We ran N12-SX on chalcostibite CuSbS$_2$ (-2.4% biaxial strain in the (100) plane) and found that its calculated band gap is 1.45 eV. Measurements on CuSbS2 (Pnma) find a band gap of 1.5 eV (direct, p-type).

We ran DFT-HSE06 on Ga$_8$Sb$_5$As$_3$ (I$\bar{4}$m2) and found that its calculated band gap is 0.44 eV.

When Ba$_2$AuAs (R$\bar{3}$m) is calculated with BEEF-vdW, the bulk modulus is 22 GPa.

When ZrSi$_2$ (Cmcm) (+3% uniaxial strain along [100], other dimensions held) is calculated with DFT-r2SCAN (remark: without LO-TO splitting), the highest zone-center phonon is 434 cm-1.

When Cs$_2$PtF$_4$Cl$_2$ (I4/mmm) (+1% uniaxial strain along [001]) is calculated with DFT-HSE06, the calculated smallest direct gap is 3.613 eV.

When Cd$_3$HgZn$_2$TeSe$_5$ (Cm) is calculated with optPBE-vdW, the energy of mixing from Cd3HgZn2Te6 and Cd3HgZn2Se6 in the Cm structure is 6.096 meV/atom.

We ran DFT-PBEsol on Mg$_4$NiTl (I422) and found that its lowest optical phonon at the zone centre (negative if imaginary) is 67.31 cm⁻¹.

We ran DFT-HSE06 on BaMgAu2V2O8 (P-3) (on the lattice of BaMgAg2V2O8) and found that its calculated band gap is 2.89 eV.

We ran PET-OMat-S (machine-learned potential) on TaNbWCu$_3$ (Pm) and found that its shear modulus (Hill average) is 56.19 GPa, its Young's modulus (Hill average) is 152.9 GPa, its Poisson's ratio (Hill average) is 0.360, its longitudinal speed of sound in a polycrystal is 4.594 km/s, its transverse speed of sound in a polycrystal is 2.147 km/s and its elastic Debye temperature is 293.6 K.

We ran GFN1-xTB (tight binding) on GeSiC$_2$ (P$\bar{4}$m2) (at 2 GPa) and found that its volume is 11.6 Å³/atom.

We ran PET-MAD-S 1.6 (machine-learned potential) on 9R-BaRuO$_3$ (+1.6% uniaxial strain along [0001]) (remark: without LO-TO splitting) and found that its highest zone-center phonon is 606 cm-1. Experimentally, unstrained BaRuO3 (9-layer polytype, R-3m) has a highest zone-centre phonon of 625 cm⁻¹ (single crystal, 300 K, Raman scattering).

We ran DFT-HSE06 on Ti$_2$Nb$_2$N$_3$ (C2/m) (remark: doubtful: it includes the strain energy of another functional's geometry) and found that its formation energy is -1.40 eV/atom.

When HfSnPtSeS$_5$ (P1) is calculated with r2SCAN+rVV10, the volume is 22.7 Å³/atom.

When AgCaCoH$_6$ (F$\bar{4}$3m) is calculated with SCAN0, the calculated band gap is 4.57 eV.

When Mg2BeHgZn2Te6 (C2) (sheared by +4.5% between the [100] and [010] axes) is calculated with DFT-PBEsol, the energy relative to the unstrained cell is 4.172 meV/atom and the shear stress is 1.010 GPa.

We ran DFT-r2SCAN on GaSiSb (P$\bar{3}$m1) and found that its lowest optical phonon at the zone centre (negative if imaginary) is 45.08 cm⁻¹.

We ran PET-OMAD-S (machine-learned potential) on L21 ZrCu$_2$In (at 8 GPa) and found that its shear modulus (Hill average) is 58.78 GPa, its Young's modulus (Hill average) is 156.8 GPa, its elastic constant C11 is 203.7 GPa, its elastic constant C12 is 134.3 GPa, its elastic constant C44 is 83.69 GPa and its Poisson's ratio (Hill average) is 0.334.

We ran HSEsol on RhPt$_2$Zn (Cmmm) (remark: without LO-TO splitting) and found that its highest zone-center phonon is 243 cm-1.

We ran DFT-PBEsol on BaCa$_3$CdTe$_5$ (Cm) (on the lattice of BaSrCa3Te5) and found that its lowest optical phonon at the zone centre (negative if imaginary) is 24.96 cm⁻¹, its mean electronic relative permittivity is 7.793 and its long-wavelength refractive index (mean over directions) is 2.792.

We ran DFT-r2SCAN on Mg2Hg2ZnSe5 (R3m) (remark: doubtful) and found that its mean lattice thermal conductivity at 300 K is 1.550 W/(m K), its lattice thermal conductivity across the c axis at 300 K is 1.987 W/(m K), its lattice thermal conductivity along the c axis at 300 K is 0.677 W/(m K) and its mean lattice thermal conductivity at 300 K with a single isotope of each element is 1.575 W/(m K).

When In$_2$B$_3$N$_5$ (I$\bar{4}$m2) (at 2 GPa) is calculated with DFT-HSE06, the volume is 8.9 Å³/atom.

When Zn$_2$WMoN$_4$ (P$\bar{6}$m2) is calculated with DFT (LDA), the calculated smallest direct gap is 1.510 eV.

When rutile GeO$_2$ (P4$_2$/mnm) (+1.6% uniaxial strain along [001]) is calculated with evGW@r2SCAN, the calculated smallest direct gap is 4.633 eV. As measured, unstrained GeO2 (rutile, P42/mnm) has a band gap of 4.6 eV.

When PbRuTeO$_6$ (P312) is calculated with DFT-HSE06, the lattice constant a is 5.234 Å, the lattice constant c is 5.417 Å, the density is 6.873 g/cm³, the mean distance to the nearest neighbour is 2.010 Å, the shortest distance from Te to its first shell of neighbours is 1.933 Å and the longest distance from Te to its first shell of neighbours is 1.933 Å.